In3GaP2As2 (space group Pmm2) was studied in r2SCAN, where its lattice constant a equals 4.153 Å, its lattice constant b equals 8.354 Å, its lattice constant c equals 5.898 Å, its density equals 5.079 g/cm³ and its mean distance to the nearest neighbour equals 2.499 Å.

Within PBE+D3(BJ), AuSbAsCl (space group P3m1) (pressure: 6 GPa) is found to have a lattice constant a of 3.552 Å, a lattice constant c of 22.71 Å, a density of 8.614 g/cm³, a mean distance to the nearest neighbour of 2.696 Å, a shortest distance from As to its first shell of neighbours of 2.575 Å and a longest distance from As to its first shell of neighbours of 2.804 Å.

Within PBE, strontium magnesium tungstate (space group I4/m) ((001)-plane biaxial strain: +2%) is found to have a lattice constant a of 5.733 Å, a lattice constant c of 7.933 Å, a density of 6.107 g/cm³, a mean distance to the nearest neighbour of 2.088 Å, a shortest distance from W to its first shell of neighbours of 1.925 Å and a longest distance from W to its first shell of neighbours of 1.948 Å. Measurements on unstrained Sr2MgWO6 (I4/m) find a = 5.588, c = 7.945 Å (295 K, powder diffraction).

Within PBEsol, BiGaO₃ (space group P6₃/mmc) (pressure: 3 GPa) is found to have a lattice constant a of 3.560 Å, a lattice constant c of 12.03 Å, a density of 8.219 g/cm³ and a mean distance to the nearest neighbour of 2.006 Å.

WMoO₆ (space group P4mm) ((001)-plane biaxial strain: +1%) was studied in PBEsol, where its lattice constant a equals 5.337 Å, its lattice constant c equals 3.952 Å, its density equals 5.544 g/cm³, its mean distance to the nearest neighbour equals 1.815 Å, its longest distance from Mo to its first shell of neighbours equals 1.902 Å and its strain normal to the (001) plane equals -0.864 %.

Within PBE, V₅Ni₃Ga₁₈ (space group Cm) is found to have a lattice constant a of 12.64 Å, a lattice constant b of 4.065 Å, a lattice constant c of 16.67 Å and a β of the conventional cell of 105.1 °.

AuCuSn₂ (space group P6̄m2) was studied in PBE, where its lattice constant a equals 4.301 Å, its lattice constant c equals 10.74 Å, its density equals 9.612 g/cm³ and its mean distance to the nearest neighbour equals 2.688 Å.

Within PBE, Ti₂MnOs (space group Fm3̄m) (pressure: 3 GPa) is found to have a lattice constant a of 6.063 Å, a density of 10.16 g/cm³, a mean distance to the nearest neighbour of 2.625 Å, a shortest distance from Mn to its first shell of neighbours of 2.625 Å, a longest distance from Mn to its first shell of neighbours of 2.625 Å and a change in volume of -1.400 %.

Within PBE, niobium phosphide (space group I4₁md) is found to have a lattice constant a of 3.343 Å, a lattice constant c of 11.44 Å, a density of 6.439 g/cm³, a mean distance to the nearest neighbour of 2.541 Å and a shortest distance from Nb to another atom of 2.541 Å. In the lab, NbP (I41md) shows a = 3.33, c = 11.38 Å (NbAs type) and a density of 6.5 g/cm³ (tetragonal, 298 K).

SrSnPb₂ (space group P4/mmm) (pressure: 0.5 GPa) was studied in r2SCAN, where its lattice constant a equals 4.939 Å, its lattice constant c equals 4.940 Å, its density equals 8.555 g/cm³, its mean distance to the nearest neighbour equals 3.492 Å, its shortest distance from Pb to its first shell of neighbours equals 3.492 Å and its longest distance from Pb to its first shell of neighbours equals 3.493 Å.

LuY₂O₄Cl (space group P4/mmm) (pressure: 3 GPa) was studied in PBE, where its lattice constant a equals 3.833 Å, its lattice constant c equals 8.670 Å, its density equals 5.896 g/cm³, its mean distance to the nearest neighbour equals 2.319 Å, its shortest distance from O to its first shell of neighbours equals 2.136 Å and its longest distance from O to its first shell of neighbours equals 2.334 Å.

Within PBEsol, Na₂MgSn (space group P6₃/mmc) (uniaxial strain ∥ [0001]: +1%) is found to have a lattice constant a of 5.016 Å, a lattice constant c of 10.06 Å, a density of 2.864 g/cm³, a mean distance to the nearest neighbour of 3.104 Å, a shortest distance from Mg to its first shell of neighbours of 2.896 Å and a longest distance from Mg to its first shell of neighbours of 2.896 Å. Experimentally, unstrained Na2MgSn (P63/mmc) has a = 5.049, c = 10.095 Å (293 K, diffraction).

Within PBE+D3(BJ), Bi3SbTe6 (space group Pm) (+1.5% biaxial strain in the (001) plane) is found to have a lattice constant a of 7.665 Å, a lattice constant b of 4.421 Å, a lattice constant c of 10.24 Å, a density of 7.478 g/cm³, a mean distance to the nearest neighbour of 3.079 Å and a shortest distance from Bi to its first shell of neighbours of 3.058 Å.

AuSbSSe (space group R3m) was studied in PBEsol, where its lattice constant a equals 4.148 Å, its lattice constant c equals 22.60 Å, its density equals 6.357 g/cm³, its mean distance to the nearest neighbour equals 2.408 Å, its shortest distance from Se to its first shell of neighbours equals 2.379 Å and its longest distance from Se to its first shell of neighbours equals 2.379 Å.

Hf₃Zr₂N₅ (space group R3̄m) (pressure: 4 GPa) was studied in r2SCAN, where its lattice constant a equals 3.193 Å, its lattice constant c equals 39.29 Å, its density equals 11.31 g/cm³, its mean distance to the nearest neighbour equals 2.238 Å, its shortest distance from N to its first shell of neighbours equals 2.209 Å and its longest distance from N to its first shell of neighbours equals 2.310 Å.

Ga₂TeSe (space group R3m) was studied in PBE+D3(BJ), where its lattice constant a equals 3.938 Å, its lattice constant c equals 24.27 Å, its density equals 5.287 g/cm³, its mean distance to the nearest neighbour equals 2.513 Å, its shortest distance from Se to its first shell of neighbours equals 2.530 Å and its longest distance from Se to its first shell of neighbours equals 2.530 Å.

Within PBEsol, W₄CoNi (space group R3̄m) (pressure: 9 GPa) is found to have a lattice constant a of 4.189 Å, a lattice constant c of 17.69 Å, a density of 15.81 g/cm³, a mean distance to the nearest neighbour of 2.349 Å, a shortest distance from W to its first shell of neighbours of 2.335 Å and a longest distance from W to its first shell of neighbours of 2.985 Å.

P₂Te₃ (space group Pnma) ((100)-plane biaxial strain: -2%) was studied in PBE+D3(BJ), where its lattice constant a equals 10.45 Å, its lattice constant b equals 3.762 Å, its lattice constant c equals 12.67 Å, its density equals 5.932 g/cm³, its mean distance to the nearest neighbour equals 2.558 Å and its shortest distance from Te to its first shell of neighbours equals 2.538 Å.

Within PBE, InAl₂PAs₂ (space group Imm2) is found to have a lattice constant a of 4.105 Å, a lattice constant b of 12.27 Å, a lattice constant c of 5.809 Å, a density of 3.970 g/cm³ and a mean distance to the nearest neighbour of 2.446 Å.

Within PBEsol, orthorhombic perovskite barium titanate is found to have a lattice constant a of 3.961 Å, a lattice constant b of 5.684 Å, a lattice constant c of 5.706 Å, a density of 6.028 g/cm³, a mean distance to the nearest neighbour of 2.071 Å and a shortest distance from Ti to its first shell of neighbours of 1.867 Å. When it is measured, a = 3.99, b = 5.669, c = 5.682 Å (diffraction, on the paper's own axes). When BaTiO3 (perovskite, P4mm) is measured, the density is 6.02 g/cm³.

Within PBEsol, MnFeNi₆ (space group P4/mmm) ((001)-plane biaxial strain: -1%) is found to have a lattice constant a of 3.464 Å, a lattice constant c of 7.082 Å, a density of 9.047 g/cm³, a mean distance to the nearest neighbour of 2.449 Å, a shortest distance from Ni to its first shell of neighbours of 2.449 Å and a longest distance from Ni to its first shell of neighbours of 2.495 Å.

HfZrTiN₃ (space group C2/m) was studied in r2SCAN, where its lattice constant a equals 12.00 Å, its lattice constant b equals 3.096 Å, its lattice constant c equals 7.553 Å, its density equals 8.978 g/cm³, its mean distance to the nearest neighbour equals 2.195 Å and its β of the conventional cell equals 108.5 °.

Cd₂GaTaAs₄ (space group Pmm2) was studied in PBEsol, where its lattice constant a equals 4.083 Å, its lattice constant b equals 8.308 Å, its lattice constant c equals 6.022 Å, its density equals 6.302 g/cm³ and its mean distance to the nearest neighbour equals 2.483 Å.

Within PBEsol, GeSi₅N₈ (space group Pm) ((010)-plane biaxial strain: -0.5%) is found to have a lattice constant a of 7.640 Å, a lattice constant b of 2.945 Å, a lattice constant c of 7.663 Å, a density of 3.608 g/cm³, a mean distance to the nearest neighbour of 1.737 Å and a shortest distance from Si to its first shell of neighbours of 1.715 Å.